Computed values

HgSO4 (space group Pmn2_1) was studied in HSE06, where its calculated smallest valence-to-conduction band separation at the same k-point equals 3.71 eV, its calculated fundamental gap including spin–orbit effects equals 3.18 eV, its density ρ equals 6.24 g/cm³ and its energy relative to competing phases equals -45 meV atom⁻¹. Measurements on HgSO4 (Pmn21) find a band gap of 4.13 eV (298 K, UV-Vis-NIR transmittance) and a density of 6.47 g/cm³.